Q: What does HSE06 give for Sn3Ir4FeLa2 (space group P-4m2, no. 115)?
A: The density of states N(E) averaged over approximately EF ± 0.2 eV is 0.508 states/eV per atom, the spin polarization P close to the Fermi level is -21.47 % and the maximum spin magnetic moment on a single atom is 3.456 μ_B.

Q: What does r2SCAN give for TiNb6In (space group Amm2)?
A: The maximum distance from Ti to its first-shell neighbors is 3.462 Å.

Q: What does optB88-vdW give for Ga2Fe (space group Fddd, no. 70) (with the lattice vectors of FeAl2) (remark: doubtful: the gap is so narrow that the bands may be crossed or inverted)?
A: The theoretical minimum direct band gap is 0.677 eV.

Q: What does PET-OMat-S (machine-learned potential) give for C40 titanium disilicide (space group P6222, no. 180) (+1.5% axial strain in the [1-100] direction)?
A: The volume per atom is 14 Å^3/atom.
Experimentally, unstrained TiSi2 (Fddd) has a volume of 14.14 Å³/atom (diffraction).

Task: estimate the MS1 result for In3NAs2 (space group P3m1, no. 156).
Answer: density of states N(E) averaged over approximately EF ± 0.4 eV 0.112 states/eV per atom

Q: What does PBEsol give for Pb5SSe4 (space group C2/m, no. 12)?
A: The E_form is -0.5 eV/atom.

Q: What does HSE06 give for Sn2Pt5 (space group P4/mmm, no. 123) (+2% strain along the [110] axis, no transverse cell relaxation)?
A: The theoretical energy gap is 0.0 eV.

Task: estimate the PBEsol result for FeRh4 (space group R-3m, no. 166) (remark: doubtful).
Answer: magnetization M 0.5 μB per atom

Q: What does r2SCAN+rVV10 give for Ti3NO2 (space group P-3m1, no. 164)?
A: The density of states N(E) averaged over approximately EF ± 0.2 eV is 0.525 states/eV per atom.

Task: estimate the r2SCAN result for SnGa (space group P-6m2, no. 187).
Answer: density 6.773 g cm⁻³, mean nearest-neighbour distance 2.975 Å, cell parameter a 3.287 Å, unit-cell parameter c 14.81 Å and average distance from the Ga site to its 12 nearest neighbors 3.089 Å

Q: What does WC give for RuSr2S4 (space group I4/mmm, no. 139)?
A: The volume per atom is 22 Å^3/atom.

Task: estimate the PET-OMat-S (machine-learned potential) result for GaAlCu2Co2Ru2 (space group P4mm, no. 99).
Answer: volume per atom 13 Å^3/atom